Calculated properties

According to SCAN, vanadium(II) selenide [P6<sub>3</sub>/mmc] (remark: not the ground state; doubtful: it includes the strain energy of another functional's geometry) has a formation energy of -0.89 eV/atom.

According to MACE-MPA-0 (machine-learned potential), Hf3ZrO8 [I-42m] has a volume of 11.4 Å³/atom.

According to GGA-PBE, vanadium(IV) oxide [I4/m] (ISPIN = 1) has a volume of 12.0 Å³/atom. As measured, VO2 (P21/c) has a volume of 9.79 Å³/atom (diffraction).

According to GGA-PBE, ordered Nb<sub>0.5</sub>Ta<sub>0.5</sub>W [P4/mmm] has a density of states within about 0.2 eV of the Fermi level of 0.648 states/eV per atom and a mean Fermi velocity of 7.029 10⁵ m/s.

According to HSEsol, MoInCsS<sub>4</sub> [F-43m] (using the CsLiMoS<sub>4</sub> cell parameters) has a calculated band gap of 0.00 eV.

According to revPBE, ordered Mg<sub>0.25</sub>Cd<sub>0.75</sub>Se [P3m1] has a volume of 30.5 Å³/atom.

At the PBE+U level, Sr3MnSb2O9 [P63/mmc] shows a lattice constant a of 5.820 Å and a lattice constant c of 14.72 Å.

According to HSE06, Ga2TeS [Fmmm] (at 1.5 GPa) has a calculated smallest direct gap of 0.162 eV.

According to WC, TaPb<sub>2</sub>YO<sub>6</sub> [P4/mmm] has a volume of 14.5 Å³/atom.

At the r2SCAN+rVV10 level, Al<sub>5</sub>Ni<sub>2</sub> [I4/mmm] (uniaxially strained by +2.4% along [110]) shows a density of states within about 0.2 eV of the Fermi level of 0.301 states/eV per atom.

At the r2SCAN+D3(BJ) level, ordered WS<sub>1.2</sub>Se<sub>0.8</sub> [Cm] (ε<sub>biax</sub> = -1.6% in the (001) plane) shows a hole mass (harmonic mean over directions) of 0.714 m_e, an energy relative to the unstrained cell of 4.462 meV/atom and a mean in-plane stress, positive in tension of -2.414 GPa.

At the GGA-PBE level, ZnMg<sub>5</sub>O<sub>6</sub> [P31m] shows a volume of 12.2 Å³/atom.

At the GGA-PBEsol level, ZnZrSi [P-62m] shows a volume of 16.1 Å³/atom.

According to GGA-PBE, Cs3Sb2I9 [P-3m1] has a volume of 49.4 Å³/atom. Experiment gives it a volume of 45.73 Å³/atom (diffraction).

According to GGA-PBEsol, ordered CuCl<sub>0.5</sub>Br<sub>0.5</sub> [Amm2] (remark: doubtful) has a density of states within about 0.2 eV of the Fermi level of 0.022 states/eV per atom.

According to GGA-PBEsol, HfSnO4 [Cmmm] (+1.5% shear strain between [010] and [001]) has a lowest optical phonon at the zone centre (negative if imaginary) of 119.0 cm⁻¹.